Simulation summary

| Formula | Symmetry | Case | Method | Remark | Result | lab value |
|---|---|---|---|---|---|---|
| hexagonal Cr3Ge2 | P-6m2 | - | PET-OMat-S (machine-learned potential) | - | Hill shear modulus 66.21 GPa; VRH-averaged elastic modulus E 151.6 GPa; elastic constant C11 212.2 GPa; elastic constant C12 97.40 GPa; elastic constant C13 -22.09 GPa; elastic constant C33 153.8 GPa | - |
| hexagonal MoTiN2 | P-6m2 | - | LDA | - | mean atomic volume 9.5 Å^3/atom | - |
| cubic TiSrO3 | - | - | GGA-PBEsol | - | theoretical band-gap energy 1.85 eV | band gap = 3.2 eV (298 K) |
| orthorhombic H2HgGeO4 | Pmc2_1 | - | SCAN | - | directionally averaged hole effective mass (harmonic mean) 1.773 mₑ | - |
| tetragonal Hf2SrBaO6 | P4/mmm | - | LDA | - | theoretical density 8.177 g/cc; unit-cell parameter a 4.098 Å; mean bond length between the Hf site and its 6 nearest neighbours 2.049 Å | - |
| rhombohedral Al10CoMo | R-3 | -1% uniaxial strain parallel to [1-100] | LDA | - | mean atomic volume 14.5 Å^3/atom | - |
| tetragonal YMg2SbO2 | I4/mmm | under 4 GPa | GGA-PBE | - | mean atomic volume 16.0 Å^3/atom | - |
| Ti3SiSe8 | C2/m | - | SevenNet-0 (machine-learned potential) | without LO-TO splitting | highest Γ-point phonon frequency 360 1/cm | - |
| monoclinic GaAl2P3 | Cc | - | GGA-PBEsol | - | mean atomic volume 20.4 Å^3/atom | - |
| InSbSeTe2 | - | sheet | WC | - | electron effective mass m* 0.28 mₑ | - |
| TaVC2 | P4/mmm | - | MACE-MPA-0 (machine-learned potential) | - | mean atomic volume 10.2 Å^3/atom | - |
| rhombohedral Sb2Se2Te | R-3m | - | PBE+D3(BJ) | - | mean atomic volume 27.9 Å^3/atom | Sb2Se2Te (R3m): volume = 28.79 Å³/atom (diffraction) |
| Al4O5 | Cmcm | at 7.5 GPa | MACE-MPA-0 (machine-learned potential) | - | mean atomic volume 10.1 Å^3/atom | - |
| monoclinic Nb4Ta2C3 | Cm | - | MACE-MPA-0 (machine-learned potential) | - | mean atomic volume 14.0 Å^3/atom | - |
| HfO2 | P42/nmc | -1.5% biaxial strain in the (001) plane | SCAN | - | strain energy 10.85 meV per atom; mean biaxial stress (tension positive) -10.09 GPa | - |
| monoclinic ordered Ga0.2Al0.8As | Cm | - | PBE0@PBE | - | theoretical lowest direct band-gap energy E_dir 3.021 eV | - |
| trigonal PbSnSi | P3m1 | - | GGA-PBEsol | - | DOS near E_F (about ±0.4 eV) 0.446 states/eV per atom | - |
| rhombohedral Ni3MnMg4O8 | R-3m | - | r²SCAN | - | magnetization M 0.69 μ_B/atom | - |
| LaLuAl2O6 | R32 | - | GGA-PBE | doubtful: it includes the strain energy of another functional's geometry | enthalpy of formation -3.16 eV/atom | - |
| tetragonal GaIn2P2Sb | I4mm | fixed In2GaAs2Sb cell | GGA-PBE | - | mean nearest-neighbor separation 2.646 Å; mean bond length between the P site and its 6 nearest neighbours 2.869 Å | - |
| 3R-MoSe2 | - | ε_biax = +1.5% in the (0001) plane, all other strains zero | GFN1-xTB (tight binding) | doubtful: it relaxed to a cell whose proportions differ from the given one's by over 8% | electron effective mass m* 0.91 mₑ | MoSe2 (1H monolayer, P63/mmc): electron mass = 0.8 m_e (monolayer, temperature dependence of Shubnikov-de Haas oscillation amplitude) |
| SbNbSe2Te2 | P-6m2 | - | PBE+D3(BJ) | - | enthalpy of formation -0.35 eV/atom | - |
| tetragonal HgAg2 | I4/mmm | - | GGA-PBE | - | mean atomic volume 19.5 Å^3/atom | - |
| cubic WNiPb2O6 | Fm-3m | -1% uniaxial strain parallel to [001] | GGA-PBEsol | - | magnetization M 0.20 μ_B/atom | - |
| zinc-blende AlP | F-43m | +0.8% biaxial strain in the (001) plane | r²SCAN | - | mean atomic volume 20.7 Å^3/atom | - |
| willemite-II Si3N4 | - | +3% uniaxial strain parallel to [001] | HSE06@PBE | - | theoretical lowest direct band-gap energy E_dir 5.653 eV | unstrained Si3N4 (cubic spinel, Fd-3m): band gap = 4.8 eV (powder, soft X-ray absorption and emission spectroscopy) |
| hexagonal Ni6V7C8 | P6/m | - | GGA-PBE | - | enthalpy of formation 0.05 eV/atom | - |
| tetragonal ZnCl2 | P4_2/mnm | - | MACE-MPA-0 (machine-learned potential) | - | mean atomic volume 22.9 Å^3/atom | ZnCl2 (P21/c): volume = 25.33 Å³/atom (diffraction) |
| AgMo7 | Im-3m | - | SevenNet-0 (machine-learned potential) | - | Hill shear modulus 31.79 GPa; VRH-averaged elastic modulus E 90.98 GPa; elastic constant C11 263.7 GPa; elastic constant C12 197.3 GPa; elastic constant C44 30.89 GPa; Poisson's ratio (Voigt–Reuss–Hill average) 0.431 | - |
| tetragonal Pd2CaAs2 | I4/mmm | - | LDA | - | DOS near E_F (about ±0.2 eV) 0.360 states/eV per atom | - |
| monoclinic LiAsSe2 | C2/m | P-1 symmetry prior to optimization | r²SCAN | doubtful: it includes the strain energy of another functional's geometry | enthalpy of formation -0.62 eV/atom | - |
| tetragonal CdBaAsF | P4/nmm | under uniaxial strain of +3% in the [001] direction, other dimensions fixed | GGA-PBEsol | doubtful | ε_s 20.8 | - |